Calculated properties

crystal & space group & case & lab value & theory & remark & result \\
\hline
Sr2YRuO6 & P4/mmm & - & Sr2YRuO6 (P21/c): ordered moment 1.85 μB (powder, for Ru, 4.2 K, neutron diffraction) & DFT-r2SCAN & - & largest atomic spin magnetic moment 1.979 μ_B \\
AcMnTeO6 & P-31m & - & - & BEEF-vdW & not the ground state & largest atomic spin magnetic moment 2.870 μ_B; configurational energy (P312 ordering taken as zero) 116.4 meV per atom \\
rhombohedral LiCrSe$_2$ & R$\bar{3}$m & - & - & MS2 & - & largest atomic spin magnetic moment 2.778 μ_B \\
CrFCl2 & Immm & - & - & r2SCAN+rVV10+SOC & - & largest atomic spin magnetic moment 2.905 μ_B; largest orbital moment magnitude on any atom 0.022 μ_B \\
monoclinic LaFeC$_2$ & Cc & - & - & DFT-HSE06 & - & largest atomic spin magnetic moment 1.956 μ_B \\
tetragonal La$_2$Fe$_2$O$_3$S$_2$ & I4/mmm & +2.4% uniaxial strain along [110] & unstrained La2Fe2O3S2 (anti-Sr2MnO2Mn2Sb2 type, tetragonal, I4/mmm): ordered moment 3.3 μB (for Fe, 1.8 K, neutron powder diffraction) & DFT-r2SCAN & - & largest atomic spin magnetic moment 3.550 μ_B; E$_{strained}$ − E$_{unstrained}$ 4.559 meV per atom \\
trigonal Cs$_2$LiCrH$_6$ & P$\bar{3}$m1 & spins ferromagnetic & - & SOGGA & - & largest atomic spin magnetic moment 2.857 μ_B \\
trigonal MoReS$_3$Se & P3m1 & at 6 GPa & - & rev-vdW-DF2 & - & largest atomic spin magnetic moment 0.000 μ_B \\
AuCuFe2O4 & P-6m2 & +2.4% biaxial strain in the (0001) plane & - & HSE12 & - & largest atomic spin magnetic moment 4.269 μ_B \\
SrCu3O4 & Cmmm & - & - & r2SCAN+rVV10 & - & largest atomic spin magnetic moment 0.574 μ_B \\
trigonal praseodymium oxyselenide (Pr$_2$O$_2$Se) & P$\bar{3}$m1 & - & - & DFT-r2SCAN & - & largest atomic spin magnetic moment 1.852 μ_B \\
orthorhombic Ca$_2$VO$_4$ & Pbam & spins alternating (010) planes & - & r2SCAN+SOC & - & largest atomic spin magnetic moment 1.012 μ_B; largest orbital moment magnitude on any atom 0.020 μ_B; energy difference E − E$_{FM}$ (reference initialized as FM) 0.12 meV per V atom \\
BaSr2Co3O6 & C2 & - & - & DFT-r2SCAN & - & largest atomic spin magnetic moment 2.456 μ_B \\
tetragonal Nd$_2$ScNO$_3$ & I4mm & - & - & DFT-PBEsol & - & largest atomic spin magnetic moment 2.878 μ_B \\
tetragonal CrAlF$_6$ & P4/mmm & spins parallel & - & DFT-PBEsol & - & largest atomic spin magnetic moment 2.294 μ_B \\
Mn2RuC6N6 & P-31m & - & - & WC & - & largest atomic spin magnetic moment 4.329 μ_B \\
rhombohedral VIn$_3$O$_6$ & R3 & spins alternating (10-10) planes & - & DFT-PBEsol & - & largest atomic spin magnetic moment 1.658 μ_B; energy difference E − E$_{FM}$ (reference initialized as FM) 39.27 meV per V atom \\
cubic K$_2$NaUCl$_6$ & Fm$\bar{3}$m & - & - & PBEsol+SOC & - & largest atomic spin magnetic moment 2.462 μ_B; largest orbital moment magnitude on any atom 4.360 μ_B \\
monoclinic BaCuNiF$_6$ & C2 & - & - & HLE16 & - & largest atomic spin magnetic moment 1.662 μ_B \\
tetragonal Ta$_2$VO$_6$ & P4$_2$/mnm & +2% biaxial strain in the (100) plane, other dimensions held & - & DFT-r2SCAN & not the ground state & largest atomic spin magnetic moment 2.501 μ_B; E$_{strained}$ − E$_{unstrained}$ 12.79 meV per atom; direction-averaged in-plane stress σ$_{ip}$ (positive for tension) 8.839 GPa \\
orthorhombic Cs$_2$CuVO$_4$ & Cmc2$_1$ & - & - & DFT-r2SCAN & - & largest atomic spin magnetic moment 0.000 μ_B \\
Na2BiFeO4 & P2/m & - & - & mBJ & - & largest atomic spin magnetic moment 4.091 μ_B \\
Eu4Pd5P5 & Cmcm & - & - & PBE+U & - & largest atomic spin magnetic moment 6.700 μ_B \\
triclinic CuMnO$_2$ & P$\bar{1}$ & +1% uniaxial strain along [100], other dimensions held & unstrained CuMnO2 (triclinic low-temperature crednerite (C-1 setting), P-1): ordered moment 3.03 μB (for Mn, 4 K, neutron powder diffraction) & PBEsol+U & - & largest atomic spin magnetic moment 3.818 μ_B \\
orthorhombic MnGe$_4$Se$_5$ & Immm & - & - & DFT-r2SCAN & - & largest atomic spin magnetic moment 4.422 μ_B \\
tetragonal Sr$_2$Fe$_2$OSe$_2$F$_2$ & I4/mmm & spins ferromagnetic & - & DFT-HSE06 & - & largest atomic spin magnetic moment 3.578 μ_B \\
monoclinic Bi$_3$CrNbO$_9$ & P2$_1$ & - & - & DFT-r2SCAN & - & largest atomic spin magnetic moment 2.100 μ_B \\
cubic LaNi$_7$O$_{12}$ & Im$\bar{3}$ & at 9 GPa & - & DFT-HSE06 & - & largest atomic spin magnetic moment 1.096 μ_B \\
monoclinic Nb$_3$NiO$_8$ & Cm & on the lattice of V3NiO8 & - & DFT (LDA) & doubtful: a control may not isolate what it is meant to, or may not be quite as described & largest atomic spin magnetic moment 0.943 μ_B \\
CsRb2MnO4 & I-42m & at 0.5 GPa & - & AM05 & - & largest atomic spin magnetic moment 1.537 μ_B \\
fluorite americium dioxide & - & +1.5% biaxial strain in the (001) plane & - & DFT-HSE06 & - & largest atomic spin magnetic moment 4.749 μ_B; E$_{strained}$ − E$_{unstrained}$ -79.60 meV per atom; direction-averaged in-plane stress σ$_{ip}$ (positive for tension) 5.488 GPa \\
orthorhombic NiVO$_4$ & Imma & +2.4% biaxial strain in the (001) plane, other dimensions held & - & DFT-r2SCAN & - & largest atomic spin magnetic moment 0.940 μ_B; E$_{strained}$ − E$_{unstrained}$ 18.70 meV per atom; direction-averaged in-plane stress σ$_{ip}$ (positive for tension) 12.43 GPa \\